- C6H18Cl4P2Si [P21/c], at 2 GPa: HSE06+D3 volume 9.9 Å³ per atom; vs observed: C6H18Cl4P2Si (P21/c) at ambient pressure: volume 11.17 Å³/atom (120 K, diffraction)
- AuPd8Ge2 [C2/m]: DFT (r2SCAN) shortest distance from Ge to its first shell of neighbours 2.428 Å, longest distance from Ge to its first shell of neighbours 2.709 Å
- Al3CuPt3 [R3m]: SevenNet-0 (machine-learned potential) volume 15.3 Å³ per atom
- Zn3CdGeO6 [R3m]: DFT (r2SCAN) calculated smallest direct gap 0.236 eV